Calculations on tetragonal Ca4MgS5 (I4/m, no. 87) with r2SCAN yield a volume of 22 Å³ per atom. Calculations on monoclinic Bi2O10Se3 (C2/c, no. 15) with r2SCAN yield a volume of 15 Å³ per atom. When it is measured, the volume is 14.59 Å³/atom (173 K, diffraction). Calculations on Ru3Nb4O14 (P42/mnm) with SCAN yield a volume of 11 Å³ per atom. With r2SCAN, we obtain for tetragonal CoRh2Zn (P4/mmm, no. 123) a volume of 13 Å³ per atom. Calculations on orthorhombic Cs3PtRbTe (Pmc21, no. 26) with r2SCAN+rVV10 yield a volume of 43 Å³ per atom. Calculations on KLaFe2Co2As4 (P-4m2) with r2SCAN yield a volume of 20 Å³ per atom. Calculations on orthorhombic Ba2F4SZn (Amm2, no. 38) with r2SCAN yield a volume of 18 Å³ per atom. Calculations on fcc sodium with r2SCAN+rVV10 yield a volume of 37 Å³ per atom. Experiment gives Na (Im-3m) a volume of 37.71 Å³/atom (5 K, diffraction). With r2SCAN+U, we obtain for monoclinic Al7Mo8O24Ti (Pm, no. 6) a volume of 12 Å³ per atom. With r2SCAN+rVV10, we obtain for Ga15BiSb16 (I-43m) a volume of 29 Å³ per atom. Calculations on orthorhombic FeSb3Zr3 (Cmc21, no. 36) with r2SCAN yield a volume of 22 Å³ per atom. Calculations on MgSnN2 (P3m1) with r2SCAN+rVV10 yield a volume of 12 Å³ per atom.